MgZrN2 (space group No. 166) (-1% (0001) biaxial strain) was studied in r2SCAN meta-GGA, where its strain along the (0001) plane normal equals 0.373 %.
Ir (space group No. 166) was studied in MS2, where its electronic density of states near the Fermi level (within about 0.2 eV) equals 1.020 states/eV per atom and its ⟨vF⟩ equals 5.534 10⁵ m/s.
Ca2LaSc (space group No. 99) was studied in r2SCAN+D3(BJ) (remark: doubtful), where its ⟨vF⟩ equals 1.705 10⁵ m/s.
NaAlSnO4 (space group I-4) was studied in GGA-PBEsol, where its lowest zone-centre optic mode frequency (negative when imaginary) equals 136.4 cm^-1.
Cd3SnS2Se2 (space group No. 65) was studied in rev-vdW-DF2 (remark: without LO-TO splitting), where its top zone-centre optical mode equals 205 cm^-1.
Within AM05, LiNbO3 (space group No. 99) is found to have a volume per atom of 12.6 Å³/atom. When LiNbO3 (R3c) is measured, the volume is 10.62 Å³/atom (293 K, diffraction).
Within rVV10, GeSH2 (space group Cm) is found to have a volume per atom of 18.8 Å³/atom.
Within SevenNet-l3i5 (machine-learned potential), Ba2SiO4 (space group I4/mmm) is found to have a ΔHf of -2.62 eV/atom. In the lab, Ba2SiO4 (Pnma) shows a formation enthalpy of -2297 kJ/mol (298 K, calorimetry).
Ni2B (space group No. 194) was studied in AM05, where its ΔHf equals -0.18 eV/atom. In experiments on Ni2B (tetragonal, I4/mcm), the formation enthalpy is -63.8 kJ/mol (298 K).
Within r2SCAN meta-GGA, CsNaMg2Sb2 (space group No. 99) is found to have an electron band mass of 0.19 m_e.
CsRb2InCl6 (space group R3) was studied in GGA-PBEsol, where its volume per atom equals 35.5 Å³/atom.
TaGa2Al3 (space group No. 115) was studied in r2SCAN meta-GGA, where its electronic density of states near the Fermi level (within about 0.4 eV) equals 0.397 states/eV per atom.